Simulation summary

monoclinic AlGa₃Sb₄ [Pm], Al-site In (site 1 of 2), 1 out of 4 by DFT-PBE -> lattice parameter a 10.51 angstrom, lattice constant b 4.404 angstrom, lattice constant c 10.50 angstrom, average nearest-neighbor distance at the 4-coordinate dopant site 2.822 angstrom, relative change in volume per atom 1.258 %
trigonal W₂SeTe₃ [P3m1], Te-site I (site 3 of 3), 1 out of 12 by rev-vdW-DF2 -> lattice parameter a 3.469 angstrom, lattice constant c 13.86 angstrom, average nearest-neighbor distance at the 3-coordinate dopant site 2.767 angstrom, relative change in volume per atom -0.344 %
SiWO4 [Cmmm] by DFT-PBEsol -> lattice parameter a 6.352 angstrom, lattice constant b 6.591 angstrom, lattice constant c 2.678 angstrom, density 8.175 g/cm3, average nearest-neighbour interatomic distance 1.811 angstrom, shortest interatomic contact 1.767 angstrom
monoclinic MoB (molybdenum monoboride) [C2/c], Mo-site W, 1 out of 14 by DFT (r2SCAN) -> lattice parameter a 3.153 angstrom, lattice constant b 8.495 angstrom, lattice constant c 3.086 angstrom, average nearest-neighbor distance at the 7-coordinate dopant site 2.354 angstrom, relative change in volume per atom 0.031 %
SnHfS3 [Pnma] by DFT-PBEsol -> lattice parameter a 9.122 angstrom, lattice constant b 3.667 angstrom, lattice constant c 13.69 angstrom, density 5.707 g/cm3, average nearest-neighbour interatomic distance 2.537 angstrom, shortest interatomic contact 2.505 angstrom; vs experiment: a = 9.139, b = 3.694, c = 13.875 Å (diffraction, on the paper's own axes), density = 5.578 g/cm³ (orthorhombic, calculated from X-ray cell)
rhombohedral ZnAg₄MgLi₂ [R3̄m] by DFT-PBE -> lattice parameter a 4.546 angstrom, lattice constant c 22.30 angstrom, density 6.676 g/cm3, average nearest-neighbour interatomic distance 2.732 angstrom, shortest interatomic contact 2.708 angstrom
orthorhombic Zn₅CdO₆ [Pmm2], Zn-site In (site 1 of 3), 1 out of 10 by DFT-PBE -> lattice parameter a 3.347 angstrom, lattice constant b 10.18 angstrom, lattice constant c 4.743 angstrom, average nearest-neighbor distance at the 4-coordinate dopant site 2.116 angstrom, relative change in volume per atom 3.047 %
zinc-blende SiGe [F-43m] by DFT (LDA) -> lattice parameter a 5.512 angstrom
ZrMoS3Te [P3m1] by PBE+D3(BJ) -> lattice parameter a 3.431 angstrom, lattice constant c 24.57 angstrom
CdZn2S2Se [P3m1], In substituting for Zn (next to 3 S and 1 Se), 1 in 8 by DFT-PBEsol -> lattice parameter a 4.018 angstrom, lattice constant c 9.830 angstrom, average nearest-neighbor distance at the 4-coordinate dopant site 2.618 angstrom, relative change in volume per atom 3.672 %
β-YDS [C2/m], Si-site Ge, 1 out of 6 by DFT-PBEsol -> lattice parameter a 6.877 angstrom, lattice constant b 8.991 angstrom, lattice constant c 4.774 angstrom, average nearest-neighbor distance at the 4-coordinate dopant site 1.746 angstrom, relative change in volume per atom 1.312 %
rhombohedral TiVCN [R3m], Ti-site Nb, 1 out of 7 by DFT-PBEsol -> lattice parameter a 2.957 angstrom, lattice constant c 14.53 angstrom, average nearest-neighbor distance at the 6-coordinate dopant site 2.143 angstrom, relative change in volume per atom 1.166 %
willemite-II trisilicon tetranitride [I4̄3d], N-site Se, 1 out of 16 by DFT-PBE -> lattice parameter a 6.638 angstrom, average nearest-neighbor distance at the 3-coordinate dopant site 2.258 angstrom, relative change in volume per atom 6.112 %
InAlN2 [P3m1], Si substituting for In, 1 in 9 by DFT-PBE -> lattice parameter a 3.309 angstrom, lattice constant c 5.448 angstrom, average nearest-neighbor distance at the 4-coordinate dopant site 1.794 angstrom, relative change in volume per atom -2.539 %
trigonal TiSiC₂ [P3m1], Ti-site Bi (site 3 of 3), 1 out of 9 by DFT (r2SCAN) -> lattice parameter a 3.204 angstrom, lattice constant c 16.16 angstrom, average nearest-neighbor distance at the 4-coordinate dopant site 2.227 angstrom, relative change in volume per atom 2.239 %
monoclinic Al₂GaSb₃ [Cm] by DFT-PBEsol -> lattice parameter a 7.532 angstrom, lattice constant b 13.05 angstrom, lattice constant c 7.533 angstrom, density 4.653 g/cm3, average nearest-neighbour interatomic distance 2.657 angstrom, β (conventional cell) 109.4 degrees
tetragonal Al₂NiRu [P4/mmm], Ru-site Pd, doped with 12.5% palladium by DFT-PBEsol -> lattice parameter a 2.973 angstrom, lattice constant c 5.680 angstrom, average nearest-neighbor distance at the 14-coordinate dopant site 2.727 angstrom, relative change in volume per atom 0.169 %
scheelite-type yttrium orthoarsenate by DFT (r2SCAN) -> lattice parameter a 5.004 angstrom, lattice constant c 11.21 angstrom; vs experiment: a = 4.982, c = 11.207 Å (single crystal, single-crystal X-ray diffraction)
trigonal Al₂GaPAs₂ [P3m1] by DFT-PBEsol -> lattice parameter a 3.961 angstrom, lattice constant c 9.708 angstrom, density 3.834 g/cm3, average nearest-neighbour interatomic distance 2.407 angstrom, shortest interatomic contact 2.363 angstrom
monoclinic Hf₂SSeTe₂ [Cm] by PBE+D3(BJ) -> lattice parameter a 26.31 angstrom, lattice constant b 3.760 angstrom, lattice constant c 6.523 angstrom
rhombohedral SnSi₃C₄ [R3m], C-site P (site 1 of 2), 1 in every 16, with -0.5% equibiaxial strain parallel to (111) in the ordered crystal's frame by DFT-PBEsol -> lattice parameter a 6.364 angstrom, lattice constant c 7.957 angstrom, average nearest-neighbor distance at the 4-coordinate dopant site 2.226 angstrom, relative change in volume per atom 1.407 %
GeSiO4 [C2221] by DFT-PBEsol -> lattice parameter a 7.042 angstrom, lattice constant b 7.046 angstrom, lattice constant c 6.997 angstrom, density 3.151 g/cm3, average nearest-neighbour interatomic distance 1.660 angstrom, shortest interatomic contact 1.640 angstrom
tetragonal Ni₃S₄ (trinickel tetrasulfide) [I4₁/amd], Ni-site Cu (4-fold site), 1 out of 12 by DFT (r2SCAN) -> lattice parameter a 6.666 angstrom, lattice constant c 9.426 angstrom, average nearest-neighbor distance at the 4-coordinate dopant site 2.238 angstrom, relative change in volume per atom 1.129 %
tetragonal Ni₃Co₂Fe₅ [P4/mmm] by DFT-PBEsol -> lattice parameter a 2.478 angstrom, lattice constant c 17.54 angstrom
NbIr3 [Pm-3m] by DFT-PBE -> lattice parameter a 3.920 angstrom, density 18.45 g/cm3, average nearest-neighbour interatomic distance 2.772 angstrom, shortest interatomic contact 2.772 angstrom; vs experiment: a = 3.89 Å (L1_2), density = 18.8 g/cm³ (L12)
CuSi2P3 [P3m1], Se substituting for P (next to 4 Si), 1 in 12 by DFT-PBE -> lattice parameter a 3.797 angstrom, lattice constant c 9.077 angstrom, average nearest-neighbor distance at the 4-coordinate dopant site 2.555 angstrom, relative change in volume per atom 2.160 %
Ge2Sc2Te5 [Cm] by DFT-PBE -> lattice parameter a 13.31 angstrom, lattice constant b 5.942 angstrom, lattice constant c 9.423 angstrom, density 5.461 g/cm3, average nearest-neighbour interatomic distance 2.842 angstrom, β (conventional cell) 134.6 degrees
orthorhombic SnHfO₄ [Cmmm] by DFT-PBE -> lattice parameter a 6.858 angstrom, lattice constant b 6.910 angstrom, lattice constant c 3.228 angstrom
trigonal GaInP₂ [P3m1] by DFT-PBE -> lattice parameter a 4.053 angstrom, lattice constant c 19.92 angstrom
MoCoNiSi3 [R3m], Fe substituting for Co, 14.3% Fe by DFT-PBEsol -> lattice parameter a 3.781 angstrom, lattice constant c 19.43 angstrom, average nearest-neighbor distance at the 8-coordinate dopant site 2.334 angstrom, relative change in volume per atom 0.115 %
tetragonal HfZrN₂ [P4/mmm] by DFT-PBEsol -> lattice parameter a 3.197 angstrom, lattice constant c 4.529 angstrom
monoclinic PdTa₂Se₆ [C2/m] by PBE+D3(BJ) -> lattice parameter a 12.27 angstrom, lattice constant b 3.354 angstrom, lattice constant c 10.34 angstrom, density 8.155 g/cm3, average nearest-neighbour interatomic distance 2.533 angstrom, β (conventional cell) 115.6 degrees; vs experiment: a = 12.418, b = 3.369, c = 10.395 Å (layered monoclinic, single crystal, 100 K, synchrotron single-crystal XRD, on the paper's own axes)